Calculated properties

formula	symmetry	system	observed	functional	remark	computed Eg^dir [eV]
NaCa4AsO3	P-6m2	-	-	PBE0@PBE	-	2.410
Si2N2O (disilicon dinitride oxide)	No. 36	+3% biaxial strain in the (001) plane	-	WC	-	4.568
rutile TiO2	P42/mnm	-3% biaxial strain in the (001) plane	unstrained TiO2 (rutile, P42/mnm): smallest direct gap 3.2 eV	DFT-PBE	-	1.857
Ba2LaSbO6	No. 148	+1.5% shear strain between [1-100] and [11-20]	-	DFT (r2SCAN)	-	4.803
ordered Sn0.5Ge0.5O	No. 129	-	-	WC	-	1.903
Ba2TiSnO6 (barium titanium tin oxide)	No. 99	+1% biaxial strain in the (001) plane	-	DFT-PBE	-	2.710
ilmenite silver antimonate	No. 148	-	AgSbO3 (Fd-3m): optical gap 2.3 eV (at room temperature, by spectroscopic ellipsometry, on a polished pressed pellet)	LAK	-	0.665
AgBiPCl	-	nanosheet, +2% biaxial strain in its plane	-	HSEsol	-	1.334
CdHgSSe	No. 156	-	-	DFT-PBE	-	0.147
ordered Sn0.5Ge0.25Si0.25	No. 115	at 4.5 GPa	-	r2SCAN+SOC	-	0.527
cassiterite (tin dioxide)	-	+2% biaxial strain in the (001) plane, other dimensions held	unstrained SnO2 (tetragonal, P42/mnm): band gap 3.6 eV	GLLB-SC	-	2.195
Ga3B2NP4	R3m	-	-	hybrid DFT (HSE06)	-	0.468
Rb2PtC2	P-3m1	-	-	HSE06@PBE	-	1.860
In2AlGaN4	Cm	-	-	HSE06@PBE	-	1.891
MgZnPI	-	nanosheet, +3% uniaxial strain in its plane, at right angles to a shortest lattice vector, other dimensions held	-	DFT (LDA)	-	0.882
AlGaO3 (aluminum gallium oxide)	No. 8	-	AlGaO3 (alloy, R-3c): band gap 6.45 eV (film, XPS energy-loss onset)	PBE+D3(BJ)	-	3.127
Na2AgBi3S6 (sodium silver bismuth sulfide)	No. 12	-0.5% biaxial strain in the (001) plane	-	DFT-PBE	-	1.405
Sc2BiAlO6 (scandium bismuth aluminum oxide)	No. 187	-	-	PW91	-	2.022
MgZnO2	P3m1	+1.5% biaxial strain in the (0001) plane	MgZnO2 (alloy, P63mc): band gap 4.5 eV (film)	GW (G0W0@PBE)	-	3.382
SnO (tin monoxide)	-	nanosheet, +0.5% biaxial strain in its plane	-	DFT-PBE	-	2.883
ordered InSe0.75S0.25	No. 160	-	-	DFT (LDA)	doubtful: the gap is so narrow that the bands may be crossed or inverted	0.039
Sr3ZrSn2O9	P4/mmm	-	-	DFT (r2SCAN)	-	3.043
In2GaP3	I-4m2	-1% biaxial strain in the (001) plane	-	HSE06@PBE	-	1.614
InGa4AlP6 (indium gallium aluminum phosphide)	No. 156	-	-	HSE06@PBE	-	1.664